Simulation summary

When ordered BeZn2SeTe0.5S1.5 in Cm is calculated with HSE06, the formation enthalpy is -0.8 eV/atom.

When ordered ZrPtSTe2.5Se0.5 in Cm is calculated with PBEsol, the average DOS within approximately ±0.4 eV of the Fermi level is 0.280 states/eV per atom.

When YZnSbO in R-3m is calculated with MACE-MPA-0 (machine-learned potential), the average volume per atom is 20 Å³/atom.

We ran LDA on Mg2InSbO6 in R3 and found that its formation enthalpy is -2.4 eV/atom.

When MgMn2P2 in P-3m1 is calculated with r2SCAN, the net spin moment is 1.1 μ_B/atom.

When Rh2Cu3 in R-3m is calculated with r2SCAN, the average DOS within approximately ±0.2 eV of the Fermi level is 0.888 states/eV per atom, the spin polarization ratio near the Fermi energy is -67.26 %, the largest on-site spin moment is 0.936 μ_B, the ħω_p (directional average) is 5.085 eV, the ħω_p,ab is 4.921 eV and the free-carrier plasma energy in the c direction is 5.399 eV.

When Mn2Fe2PdPt in P2/m is calculated with PBEsol+SOC (remark: not the ground state), the average DOS within approximately ±0.2 eV of the Fermi level is 0.944 states/eV per atom, the largest on-site spin moment is 3.385 μ_B and the max. abs. orbital moment on a single atom is 0.055 μ_B.

When Y4GaN5 in Immm is calculated with optB88-vdW, the computed energy band gap is 0.7 eV.

We ran r2SCAN on Cu2Au2SnPbO4 in C2 and found that its softest optical mode frequency at q = 0 (negative if unstable) is 27.54 cm-1.

When ScY2N3 in Immm is calculated with r2SCAN, the reciprocal of the direction-averaged inverse hole effective mass is 0.380 m₀.

We ran rVV10 on Pb5SnS5Te in P3m1 and found that its formation enthalpy is -0.6 eV/atom.

We ran MEAM (force field) on Ti in P6/mmm (-1.5% uniaxial strain along [0001]) and found that its E_strain is 2.328 meV atom⁻¹ and its applied uniaxial stress (σ > 0 for tension) is -2.829 GPa.

We ran r2SCAN on rutile SnO2 and found that its direction-averaged optical dielectric constant is 4.118 and its orientationally averaged refractive index in the long-wavelength limit is 2.029. Measurements on it find an electronic permittivity of 4.05 (average over crystal directions) and a refractive index of 2.1.

We ran r2SCAN on La2Mn2O3S2 in I4/mmm (keeping the La2Fe2O3S2 lattice) and found that its largest on-site spin moment is 4.137 μ_B.

When Pd3Si2 in R-3m (+2.4% equibiaxial strain in (0001)) is calculated with PBEsol, the softest optical mode frequency at q = 0 (negative if unstable) is 64.00 cm-1.

When NaRuF6 in R-3 (+0.5% equibiaxial strain in (0001)) is calculated with LDA, the net spin moment is 0.4 μ_B/atom.

We ran PBEsol on Pb5SnS4Se2 in P-3m1 and found that its stiffness matrix element C44 is 50.04 GPa, its Poisson's ratio ν_H in the Hill approximation is 0.269, its polycrystalline longitudinal elastic wave velocity v_l is 3.611 km s⁻¹, its isotropic aggregate V_S is 2.028 km s⁻¹ and its θ_D from elastic constants is 226.3 K.

We ran PBEsol on Hf2Sn in I4/mcm and found that its formation enthalpy is -0.3 eV/atom.

When CuSbSiTe4 in I-4 is calculated with LDA, the softest optical mode frequency at q = 0 (negative if unstable) is 41.78 cm-1.

We ran PBEsol on SrSn2Te3 in P-3m1 and found that its reciprocal of the direction-averaged inverse hole effective mass is 0.157 m₀, its Hill-averaged shear modulus G_H is 25.20 GPa, its modulus of elasticity (Hill average) is 63.20 GPa, its stiffness matrix element C11 is 73.82 GPa and its stiffness matrix element C12 is 19.03 GPa.

When NbIr2Cu in I4/mmm is calculated with r2SCAN, the computed energy band gap is 0.0 eV.

When ordered Hf0.5Zr0.5PS in Imm2 (keeping the HfZrAs2S2 lattice) is calculated with PBEsol, the average DOS within approximately ±0.2 eV of the Fermi level is 0.174 states/eV per atom.

When HfSiO4 in I41/amd is calculated with r2SCAN+D3(BJ), the formation enthalpy is -3.5 eV/atom. Experiment gives it a formation enthalpy of -2050.6 kJ/mol (hafnon (zircon structure), 298 K, drop solution calorimetry).

We ran WC on Ti6AuPd in Pm-3 and found that its average DOS within approximately ±0.2 eV of the Fermi level is 1.214 states/eV per atom.

When CaLaAsSe in R3m is calculated with r2SCAN, the computed smallest valence-to-conduction band gap at the same k-point is 1.502 eV.

When ScClI2 in C2/m is calculated with r2SCAN+D3(BJ), the average volume per atom is 36 Å³/atom.

When ordered Cd0.4Hg0.4Zn0.2Se in Cm is calculated with HSE06, the m_e* is 0.07 m₀.

We ran r2SCAN on TaNb2Si3C6 in P3m1 (on the lattice of TaTi2Si3C6) and found that its room-temperature resistivity is 118 micro-ohm cm.

When ZrAsP in P4/nmm is calculated with HSE06, the average DOS within approximately ±0.2 eV of the Fermi level is 0.304 states/eV per atom.

We ran DD-RSH-CAM on 6H-SiC (under 2.5 GPa pressure) and found that its computed energy band gap is 3.1 eV. As measured, SiC (α (mainly 6H), P63mc) at ambient pressure has a band gap of 2.86 eV (298 K).

When CaAl2Si2 in P63/mmc is calculated with MS0 (remark: doubtful: it includes the strain energy of another functional's geometry), the formation enthalpy is -0.3 eV/atom.

When RuTiCN in Amm2 is calculated with r2SCAN+SOC, the formation enthalpy is -0.4 eV/atom.